{"formula": "AlRhCo2", "sg": "R-3m", "xc": "GGA-PBEsol", "remark": "doubtful", "net moment [μB per atom]": 0.56}
{"formula": "RhCo", "sg": "P-6m2", "case": "(0001) biaxial strain, ε = +1%", "xc": "DFT-LDA", "net moment [μB per atom]": 1.23}
{"formula": "NiFe", "sg": "R-3m", "xc": "WC", "net moment [μB per atom]": 1.53, "experiment": "NiFe (alloy, Fm-3m): saturation moment per atom 1.64 μB (magnetic induction)"}
{"formula": "Mo4FeCoB4", "sg": "P4/m", "case": "+1% biaxial strain in the (110) plane", "xc": "revPBE", "net moment [μB per atom]": 0.20}
{"formula": "LiAgMn2O4", "sg": "P2/m", "case": "spins alternating (001) planes", "xc": "GGA-PBE", "net moment [μB per atom]": 0.00}
{"formula": "TiReS4", "sg": "P-3m1", "xc": "PBE+D3(BJ)", "net moment [μB per atom]": 0.07}
{"formula": "Ru5Ni3", "sg": "Im-3m", "xc": "r2SCAN+rVV10", "net moment [μB per atom]": 0.24}
{"formula": "MnWSn", "sg": "P63/mmc", "xc": "GGA-PBEsol", "net moment [μB per atom]": 0.70}